Calculated properties

stannite-type ZnCu₂GeSe₄ / CAM-B3LYP / V/N 22.3 Å³ per atom [measured: volume 21.73 Å³/atom (diffraction)]